First-principles data

Task: estimate the PET-MAD-S 1.6 (machine-learned potential) result for ordered In0.5Al0.5Sb [#115] ((001) biaxial strain, ε = -1.5%).
Answer: volume per atom 31.7 Å3/atom

Q: What does PET-OMat-S (machine-learned potential) give for BiMn2CuSe4 [#8] ([010] axis strained uniaxially by -1%)?
A: The volume per atom is 26.7 Å3/atom.

Q: What does DFT-PBEsol give for rutile TiO2?
A: The volume per atom is 10.4 Å3/atom.
Measurements on TiO2 (P42/mnm) find a volume of 10.39 Å³/atom (300 K, diffraction).

Q: What does DFT-PBE give for Si2CGe [#156]?
A: The volume per atom is 15.4 Å3/atom.

Q: What does PBEsol+D3(BJ) give for wurtzite BN?
A: The volume per atom is 5.8 Å3/atom.
Measurements on BN (F-43m) find a volume of 5.91 Å³/atom (diffraction).

Task: estimate the PBE+D3(BJ) result for 2H-WSe2 [P63/mmc].
Answer: volume per atom 19.9 Å3/atom
When it is measured, the volume is 20.15 Å³/atom (diffraction).

Q: What does EAM (force field) give for AuPd [#166] ((10-10) biaxial strain, ε = +3.6%)?
A: The volume per atom is 16.3 Å3/atom.

Q: What does revPBE give for SnCs4S4 [#215]?
A: The volume per atom is 44.0 Å3/atom.

Task: estimate the PET-OMAD-S+D3(BJ) (machine-learned potential) result for Si2N2O [Cmc21] (+1% uniaxial strain along [001]).
Answer: volume per atom 11.8 Å3/atom
Experiment gives unstrained Si2N2O (Cmc21) a volume of 11.70 Å³/atom (diffraction).

Q: What does DFT-PBEsol give for SnCuP2 [#122]?
A: The volume per atom is 20.7 Å3/atom.

Task: estimate the PET-OMat-S (machine-learned potential) result for ordered Cd0.2Mg0.8S [#156].
Answer: volume per atom 23.7 Å3/atom

Task: estimate the DFT (LDA) result for Bi-II.
Answer: volume per atom 31.8 Å3/atom
Measurements on Bi (R-3m) find a volume of 34.99 Å³/atom (4 K, diffraction).

Q: What does DFT-PBEsol give for GaW3C [#221]?
A: The volume per atom is 14.0 Å3/atom.

Q: What does WC give for rutile HfO2 [#136] (at 6 gigapascals)?
A: The volume per atom is 12.1 Å3/atom.
In experiments on HfO2 (P21/c) at ambient pressure, the volume is 11.53 Å³/atom (diffraction).

Task: estimate the DFT-PBE result for InAg [#12].
Answer: volume per atom 21.4 Å3/atom

Q: What does DFT-PBEsol give for AuCoMn2Ge2 [#187] (remark: not the ground state)?
A: The volume per atom is 13.8 Å3/atom.

Task: estimate the MACE-MPA-0 (machine-learned potential) result for ZrTiSe4 [P-4m2].
Answer: volume per atom 22.7 Å3/atom
Experiment gives ZrTiSe4 (P2/m) a volume of 23.13 Å³/atom (diffraction).

Q: What does WC give for TiSi5N8 [#216]?
A: The volume per atom is 8.8 Å3/atom.

Q: What does DFT-PBEsol give for RbTe2Se6 [#166] (at 1 gigapascals)?
A: The volume per atom is 32.6 Å3/atom.

Task: estimate the DFT-r2SCAN result for 6H-SiC [P63mc] (started as P63mc).
Answer: volume per atom 10.4 Å3/atom
In experiments on SiC (P63mc), the volume is 10.36 Å³/atom (6-layer polytype, diffraction).

Task: estimate the DFT-PBEsol result for FeCo [#166].
Answer: volume per atom 10.9 Å3/atom
In the lab, FeCo (Pm-3m) shows a volume of 11.66 Å³/atom (diffraction).

Task: estimate the DFT-PBE result for PtCoRuSi6 [#156].
Answer: volume per atom 14.7 Å3/atom

Task: estimate the DFT-PBE result for CdGe2Te3 [#164].
Answer: volume per atom 27.5 Å3/atom

Task: estimate the SevenNet-l3i5 (machine-learned potential) result for In2PSb [P-4m2].
Answer: volume per atom 31.4 Å3/atom

Task: estimate the DFT-PBE result for SnHfCd4O8 [#10] ((010) biaxial strain, ε = +0.5%).
Answer: volume per atom 13.5 Å3/atom

Q: What does PET-OMAD-S (machine-learned potential) give for WSnLi2O6 [#83]?
A: The volume per atom is 11.3 Å3/atom.

Q: What does AM05 give for ordered Mg0.2Cd0.8O [#160]?
A: The volume per atom is 15.5 Å3/atom.

Task: estimate the DFT (LDA) result for B1 VC.
Answer: volume per atom 8.5 Å3/atom
Experiment gives it a volume of 9.14 Å³/atom (diffraction).

Q: What does DFT-PBE give for hcp Fe [#194]?
A: The volume per atom is 10.2 Å3/atom.
When Fe (Im-3m) is measured, the volume is 11.76 Å³/atom (298 K, diffraction).

Q: What does rev-vdW-DF2 give for SnSe [P4/nmm]?
A: The volume per atom is 27.5 Å3/atom.
Experiment gives SnSe (Fm-3m) a volume of 27.27 Å³/atom (diffraction).

Task: estimate the RPBE result for Cu [#225].
Answer: volume per atom 12.4 Å3/atom
In experiments on Cu (Fm-3m), the volume is 11.81 Å³/atom (diffraction).

Q: What does DFT-PBEsol give for AlYN2 [#160]?
A: The volume per atom is 14.1 Å3/atom.